Crystal & Space group & Case & Functional & Remark & Result & experimental value \\
\hline
W2S3Se & - & sheet, +4% biaxial strain in its plane & PBEsol & - & hole effective mass (harmonic mean over directions) 1.508 m_e; strain energy per atom 46.91 meV atom⁻¹; mean in-plane 2D stress (positive = tensile) 6.050 N/m & - \\
β-silicon carbide & - & +1% uniaxial strain parallel to [001] & GFN1-xTB (tight binding) & - & mean atomic volume 11.3 Å^3/atom & unstrained SiC (F-43m): volume = 10.35 Å³/atom (diffraction) \\
Sb2SSeTe & R3m & -0.75% biaxial strain in the (0001) plane & PBE+D3(BJ) & - & strain energy per atom 0.887 meV atom⁻¹; average in-plane stress (tensile positive) -0.697 GPa & - \\
HgBa2CoO4 & P4/mmm & - & RPBE & - & theoretical bandgap energy 0.00 eV & - \\
CaMgSn$_{2}$ & P4/mmm & - & PET-OMat-S (machine-learned potential) & without LO-TO splitting & ω$_{max}$(Γ) 206 cm^-1 & - \\
TiW & Pmmn & - & PBEsol & - & density of states N(E) averaged over approximately E$_{F}$ ± 0.2 eV 1.275 states/eV per atom & - \\
Ba$_{2}$Y$_{2}$Ni$_{4}$O$_{11}$ & Cmmm & - & PBE+U & - & a 7.869 Å; b 15.31 Å; unit cell dimension c 3.832 Å & - \\
GaInN$_{2}$ & C2/m & - & PBE & - & theoretical bandgap energy 0.19 eV & In0.5Ga0.5N (alloy, wurtzite, P63mc): band gap = 1.75 eV (film, 295 K, optical absorption) \\
InGa$_{2}$AlAs$_{4}$ & Cm & uniaxially strained by +1.5% along [001], zero transverse strain & LDA & - & hole effective mass (harmonic mean over directions) 0.069 m_e; strain energy per atom 2.021 meV atom⁻¹; σ$_{uniaxial}$ (tensile > 0) 1.895 GPa & - \\
Ag$_{2}$In & R$\bar{3}$m & - & PBEsol & - & resistivity–mean free path product in the basal plane 8.120 10⁻¹⁶ Ω m²; (ρλ)_c 9.977 10⁻¹⁶ Ω m² & - \\
CuCd$_{3}$Zn$_{2}$O$_{6}$ & P3m1 & - & MACE-MPA-0 (machine-learned potential) & - & E$_{form}$ -1.13 eV per atom & - \\
TaVS$_{5}$ & Pm & under an applied pressure of 5 GPa & PBE & - & mean atomic volume 19.5 Å^3/atom & - \\
PbZn$_{3}$Te$_{4}$ & P3m1 & - & PBE & - & electron effective mass 0.54 m_e & - \\
HFeS$_{2}$ & Cmcm & under an applied pressure of 9 GPa & PBEsol & doubtful & distance from hydrogen to the furthest atom in its first coordination sphere 1.585 Å; relative change in volume ΔV/V$_{0}$ -6.679 % & - \\
3R-NbS2 & R3m & - & GFN1-xTB (tight binding) & - & density of states N(E) averaged over approximately E$_{F}$ ± 0.2 eV 1.405 states/eV per atom; mean Fermi velocity ⟨v$_{F}$⟩ 1.154 10⁵ m/s & - \\
CoNiO3 & R-3 & - & r2SCAN & - & magnetization M 0.59 μ_B/atom & - \\